DFT results

| formula | space group | system | method | volume [Å³/atom] | measured |
|---|---|---|---|---|---|
| Ba4Zr3O10 | I4/mmm | at 12 GPa | rigid-ion Morse (force field) | 14.7 | - |
| C10H8N2S | P-1 | at 1.5 GPa | HSE06+D3(BJ) | 9.2 | C10H8N2S (P-1) at ambient pressure: volume 10.49 Å³/atom (120 K, diffraction) |